Simulation summary

At the DFT (LDA) level, MgMn3Se4 (P-4m2) shows a calculated band gap E_g of 1.33 eV.

According to DFT-PBEsol, CaCoNiP2 (I-4m2) (+3.6% uniaxial deformation along [001]) has an average volume per atom of 14.0 A^3/atom.

According to RPBE, Ti3Ta2Co4Cu (P4mm) (remark: doubtful: it includes the strain energy of another functional's geometry) has a formation energy per atom of -0.17 eV/atom.

At the PET-OMat-S (machine-learned potential) level, Pt6PbSi2 (P-6) shows an average volume per atom of 16.4 A^3/atom.

According to DFT-PBE, fcc Fe (Fm-3m) (remark: not the ground state) has a magnetic moment of 1.01 μ_B/atom. Experiment gives Fe (fcc, Fm-3m) a saturation moment per atom of 2.5 μB (film, metastable fcc, epitaxial, high-spin, lattice constant 3.65 A).

At the PET-MAD-S 1.6 (machine-learned potential) level, α-Zr (remark: without LO-TO splitting) shows a highest optical phonon frequency at Γ of 155 cm-1.

At the WC level, KCaI3 (Pm-3m) shows a calculated band gap E_g of 3.36 eV.

At the DFT-PBEsol level, AuHg (P6_3/mmc) shows a mass density of 14.82 g/cm3, a ⟨d_NN⟩ of 2.784 Å, a lattice parameter a of 4.355 Å, a c of 5.423 Å and an average nearest-neighbor distance at the 6-coordinate Hg site of 2.857 Å.

At the DFT-PBEsol level, GeSi2O6 (C222) (+0.8% biaxial strain in the (010) plane) shows an effective mass of electrons of 0.54 m₀.

At the r2SCAN+D3(BJ) level, In4SeS3 (P1) (+1.5% biaxial strain in the (001) plane, other dimensions held) shows a harmonic mean of the directional hole effective masses of 0.414 m₀, an energy difference ΔE with respect to the unstrained lattice of 2.623 meV per atom and an average of the two in-plane principal stresses (tension taken as positive) of 1.166 GPa.

According to SevenNet-l3i5 (machine-learned potential), HfZr2NbO8 (Amm2) has an incompressibility of 162 GPa.

According to DFT-PBE, Cu3Au3Sn2 (P-6m2) has a calculated band gap E_g of 0.00 eV.

According to CHGNet 0.3.0 (machine-learned potential), Cd5SeTe4 (I4/mmm) (at 3 GPa) has an average volume per atom of 26.9 A^3/atom.

At the DFT (LDA) level, Mg2Br3I (P-6m2) shows a lattice parameter a of 4.529 Å, a c of 10.53 Å, a mass density of 3.685 g/cm3 and a ⟨d_NN⟩ of 2.589 Å.

At the DFT-PBE level, Mn2PtNi9 (P4/mmm) shows an average volume per atom of 11.7 A^3/atom.

At the DFT-PBEsol level, WMoO6 (Cmm2) shows a formation energy per atom of -2.10 eV/atom.

According to PET-OMAD-S (machine-learned potential), beta-Sn3N4 (P63/m) has a total energy with respect to the P31c structure of -1.83 meV per atom.

At the DFT-r2SCAN level, fcc Pd shows an average volume per atom of 15.0 A^3/atom. In the lab, Pd (Fm-3m) shows a volume of 14.75 Å³/atom (diffraction).

According to EAM (force field), alpha-Ti (P63/mmc) (remark: without LO-TO splitting) has a highest optical phonon frequency at Γ of 288 cm-1.

According to DFT-PBEsol, Ga2Al4PAs5 (P3m1) has a min. optical phonon freq. at Γ (imag. as negative) of 41.02 cm-1.

At the PET-OMat-S (machine-learned potential) level, CaMgSeTe (R3m) shows a C44 of 28.18 GPa.

At the HSE06@PBE level, HfSiO4 (F-43m) (-0.75% isotropic strain within the (001) plane) shows a calculated minimum direct band gap of 6.372 eV.

At the MACE-MPA-0 (machine-learned potential) level, ZrNb5CN5 (P4mm) shows an average volume per atom of 11.4 A^3/atom.

According to DFT-r2SCAN, Pt2Ni2Ga3Al3 (Pm) (remark: doubtful: it includes the strain energy of another functional's geometry) has a formation energy per atom of -0.68 eV/atom.